First-principles data

tetragonal chromium aluminum hafnium nitride CrAlHfN₃ (I4mm) by WC -> density of states within about 0.2 eV of the Fermi level 0.171 states/eV per atom, spin polarisation near the Fermi level -42.00 %, largest spin moment on one atom 2.223 μB
cubic intermetallic LaLi₂In (Fm3̄m) by GGA-PBEsol -> density of states within about 0.2 eV of the Fermi level 0.275 states/eV per atom, mean Fermi velocity 3.733 10⁵ m/s
Fe3Ni2 (C2/m) by r²SCAN -> density of states within about 0.2 eV of the Fermi level 0.822 states/eV per atom, spin polarisation near the Fermi level -68.46 %, largest spin moment on one atom 2.787 μB [experiment: Fe0.6Ni0.4 (alloy, Fm-3m): ordered moment 2.44 μB (polycrystal, for Fe, 298 K, disordered, neutron scattering)]
tetragonal HfZrCN (P4/mmm) by revTPSS -> density of states within about 0.2 eV of the Fermi level 0.230 states/eV per atom, mean Fermi velocity 8.658 10⁵ m/s
orthorhombic zirconium platinum germanide ZrPtGe₂ (Pmc2₁) by revTPSS -> density of states within about 0.2 eV of the Fermi level 0.487 states/eV per atom
orthorhombic titanium niobium oxide TiNbO₄ (Cmmm), shear strain of +3.38% between the [010] and [001] directions by GGA-PBE -> density of states within about 0.2 eV of the Fermi level 0.607 states/eV per atom, energy relative to the unstrained cell 3.907 meV/atom, shear stress 3.280 GPa
bcc Ta by GGA-PBEsol -> density of states within about 0.2 eV of the Fermi level 1.306 states/eV per atom, mean Fermi velocity 6.127 10⁵ m/s, shear modulus (Hill average) 70.36 GPa, Young's modulus (Hill average) 189.8 GPa, elastic constant C11 291.1 GPa, elastic constant C12 168.5 GPa [experiment: shear modulus 68.9 GPa (fiber), Young's modulus 190 GPa, C11 260.9 GPa (single crystal, 300 K), C12 161 GPa (bcc)]
tetragonal intermetallic AlIn (P4/mmm), +1.5% uniaxial strain parallel to [001] by GGA-PBE -> density of states within about 0.2 eV of the Fermi level 0.447 states/eV per atom, mean Fermi velocity 13.99 10⁵ m/s, energy relative to the unstrained cell 1.507 meV/atom, uniaxial stress, positive in tension 0.744 GPa
tetragonal intermetallic HfNbW₂Mo₄ (P4/mmm) by r²SCAN -> density of states within about 0.2 eV of the Fermi level 0.561 states/eV per atom
NiW (P4/mmm), +3.6% shear strain between [100] and [001] by GGA-PBE -> density of states within about 0.2 eV of the Fermi level 0.958 states/eV per atom, energy relative to the unstrained cell 8.272 meV/atom, shear stress 5.509 GPa
rhombohedral intermetallic PdFe (R3̄m) by GGA-PBE -> density of states within about 0.2 eV of the Fermi level 0.813 states/eV per atom, mean Fermi velocity 4.005 10⁵ m/s, spin polarisation near the Fermi level -66.52 %, largest spin moment on one atom 2.840 μB [experiment: PdFe (CuAu type, P4/mmm): ordered moment 2.9 μB (for Fe, ordered state)]
cubic intermetallic CsK (Pm3̄m), -3% (001) biaxial strain, out-of-plane dimension fixed by GGA-PBEsol -> density of states within about 0.2 eV of the Fermi level 0.956 states/eV per atom, mean Fermi velocity 4.201 10⁵ m/s, energy relative to the unstrained cell 2.873 meV/atom, mean in-plane stress, positive in tension -0.179 GPa
rhombohedral SnSi₄CGe₄ (R3m), under 2 GPa pressure by r²SCAN -> density of states within about 0.2 eV of the Fermi level 0.103 states/eV per atom
orthorhombic magnesium tin hydride MgSnH₃ (Cmcm) by GGA-PBEsol -> density of states within about 0.2 eV of the Fermi level 0.170 states/eV per atom
hexagonal intermetallic HfZr (P6̄m2), under 1.5 GPa pressure by r²SCAN -> density of states within about 0.2 eV of the Fermi level 0.750 states/eV per atom, mean Fermi velocity 3.715 10⁵ m/s
orthorhombic niobium titanium tantalum germanide NbTi₂TaGe₄ (Pmmm), under 16 GPa pressure by r²SCAN -> density of states within about 0.2 eV of the Fermi level 0.459 states/eV per atom
triclinic intermetallic AlCu (P1̄) by r²SCAN -> density of states within about 0.2 eV of the Fermi level 0.209 states/eV per atom
orthorhombic titanium iridium oxide TiIrO₄ (Cmmm), -2% uniaxial strain parallel to [001] by TPSS -> density of states within about 0.2 eV of the Fermi level 0.363 states/eV per atom
monoclinic titanium gallium aluminum phosphide TiGa₂AlP₄ (Pm), constrained to the InGa₂AlP₄ lattice by r²SCAN -> density of states within about 0.2 eV of the Fermi level 0.371 states/eV per atom, spin polarisation near the Fermi level 92.67 %, largest spin moment on one atom 0.789 μB
cubic iron carbide Fe₄C (Pm3̄m), constrained to the Fe₄N lattice by GGA-PBEsol -> density of states within about 0.2 eV of the Fermi level 1.196 states/eV per atom, spin polarisation near the Fermi level -38.54 %, largest spin moment on one atom 2.836 μB
CuAlSn2O6 (R3) by GGA-PBE (remark: doubtful) -> density of states within about 0.2 eV of the Fermi level 0.160 states/eV per atom
orthorhombic intermetallic Ag₃Cu₂NiSn₂ (Amm2), (010) plane strained biaxially by -0.75% by r²SCAN -> density of states within about 0.2 eV of the Fermi level 0.390 states/eV per atom
orthorhombic intermetallic Co₂Cu₂Al (Imm2) by GGA-PBEsol -> density of states within about 0.2 eV of the Fermi level 0.643 states/eV per atom, spin polarisation near the Fermi level -43.01 %, largest spin moment on one atom 1.599 μB
orthorhombic intermetallic ZrSn₂ (Fddd) by GGA-PBE -> density of states within about 0.2 eV of the Fermi level 0.378 states/eV per atom
monoclinic Co₂Ni₂SiGe₃ (Pm), -1% uniaxial strain parallel to [010] by r²SCAN -> density of states within about 0.2 eV of the Fermi level 0.350 states/eV per atom
trigonal NbSnS₂Se₂ (P3m1) by rev-vdW-DF2 -> density of states within about 0.2 eV of the Fermi level 0.545 states/eV per atom
monoclinic molybdenum rhenium sulfide MoReS₄ (Cm) by rev-vdW-DF2 -> density of states within about 0.2 eV of the Fermi level 0.463 states/eV per atom
C54 NbSi2 (Fddd) by r²SCAN -> density of states within about 0.2 eV of the Fermi level 0.284 states/eV per atom
cubic intermetallic RhCuAl₂ (Fm3̄m), shear strain of +3.38% between the [001] and [110] directions by GGA-PBE -> density of states within about 0.2 eV of the Fermi level 0.361 states/eV per atom, mean Fermi velocity 8.336 10⁵ m/s, energy relative to the unstrained cell 4.267 meV/atom
hexagonal tantalum silicide TaSi (P6₃/mmc), under 3 GPa pressure by r²SCAN -> density of states within about 0.2 eV of the Fermi level 0.766 states/eV per atom
tetragonal intermetallic AlInMnNi (P4/mmm), (001) plane strained biaxially by +1% by DFT-LDA -> density of states within about 0.2 eV of the Fermi level 0.522 states/eV per atom, spin polarisation near the Fermi level -12.08 %, largest spin moment on one atom 2.274 μB, energy relative to the unstrained cell 1.583 meV/atom, mean in-plane stress, positive in tension 1.494 GPa
cubic intermetallic LuPtBi (F4̄3m), constrained to the LaPtBi lattice by GGA-PBE -> density of states within about 0.2 eV of the Fermi level 0.147 states/eV per atom